WC predicts that Pb₃SnO (space group Pm3̄m) has a compression modulus of 63 GPa. MACE-MPA-0 (machine-learned potential) predicts that PbHg₂ZnTe₄ (space group Aem2) has a compression modulus of 32 GPa. r²SCAN+rVV10 gives β-La a compression modulus of 28 GPa. Measurements on La (Fm-3m) find a bulk modulus of 24.8 GPa (fcc). GGA-PBEsol gives SrCaMg4Sb4 (space group P2/m) a compression modulus of 42 GPa. PET-OMAD-S+D3(BJ) (machine-learned potential) gives CsKNiF6 (space group F-43m) a compression modulus of 21 GPa. PET-OMat-S (machine-learned potential) gives TaNb₂AsP₂ (space group Cm) a compression modulus of 183 GPa. LDA gives Zn₂PI (space group P3m1) a compression modulus of 43 GPa. MACE-MPA-0 (machine-learned potential) predicts that pyrochlore Lu₂Sn₂O₇ has a compression modulus of 206 GPa. PET-OMAD-S (machine-learned potential) predicts that LuIn₃ (space group Pm3̄m) has a compression modulus of 63 GPa. PBEsol+SOC predicts that fcc Li has a compression modulus of 14 GPa. Experiment gives Li (Im-3m) a bulk modulus of 11.6 GPa (isothermal). CHGNet 0.3.0 (machine-learned potential) predicts that wurtzite AlN has a compression modulus of 216 GPa. Experiment gives it a bulk modulus of 201 GPa. r²SCAN+D3(BJ) predicts that La₂ReO₅ (space group P4/n) has a compression modulus of 135 GPa. MACE-MPA-0 (machine-learned potential) gives ScCu₂AlO₄ (space group P3̄m1) a compression modulus of 136 GPa. GGA-PBE gives WV2 (space group Fd-3m) a compression modulus of 233 GPa. GGA-PBE gives Hg4SSe3 (space group Pm) a compression modulus of 44 GPa. GGA-PBE gives ZrGeO₄ (space group Cmmm) a compression modulus of 198 GPa. In experiments on ZrGeO4 (I41/a), the bulk modulus is 238 GPa (high-pressure angle-dispersive powder X-ray diffraction). PBE+D3(BJ) gives MgF₂ (space group R3̄m) a compression modulus of 48 GPa. Measurements on MgF2 (P42/mnm) find a bulk modulus of 101.9 GPa (adiabatic). GGA-PBE gives R8 Ge a compression modulus of 55 GPa. Measurements on Ge (diamond, Fd-3m) find a bulk modulus of 75 GPa (300 K). MACE-MPA-0 (machine-learned potential) gives TaNb₃P₄ (space group C2/m) a compression modulus of 109 GPa. PET-MAD-S 1.6 (machine-learned potential) gives Mg₂Zn₃STe₄ (space group Cm) a compression modulus of 45 GPa. PET-OMat-S (machine-learned potential) gives MnNi₂ (space group I4/mmm) a compression modulus of 132 GPa. MACE-MPA-0 (machine-learned potential) predicts that TaNbGe₂ (space group R3̄m) has a compression modulus of 145 GPa. EAM (force field) gives Ni₄Ti₃Al (space group Im3̄m) a compression modulus of 118 GPa. PET-OMAD-S (machine-learned potential) gives In₂Ca₂AsSb (space group P4mm) a compression modulus of 35 GPa. PET-OMat-S (machine-learned potential) predicts that Ta₅WC₂N₄ (space group Cm) has a compression modulus of 302 GPa. PET-MAD-S 1.6 (machine-learned potential) predicts that TaSi₃C₄ (space group P3m1) has a compression modulus of 210 GPa. PET-OMat-S (machine-learned potential) predicts that PtAl2 (space group I4/mcm) has a compression modulus of 138 GPa. PET-OMAD-S (machine-learned potential) gives Pb₃As₂O₈ (space group C2) a compression modulus of 35 GPa. PET-OMAD-S (machine-learned potential) predicts that MgCu2-type SrAl₂ (space group Fd3̄m) has a compression modulus of 49 GPa. GGA-PBEsol predicts that InAl2P2Sb (space group P3m1) has a compression modulus of 66 GPa. GGA-PBE gives W₂IrCu (space group Pmm2) a compression modulus of 283 GPa. MACE-MPA-0 (machine-learned potential) gives MgGeO₃ (space group C2/m) a compression modulus of 120 GPa. In the lab, MgGeO3 (R-3) shows a bulk modulus of 180 GPa (single crystal, high-pressure single-crystal X-ray diffraction).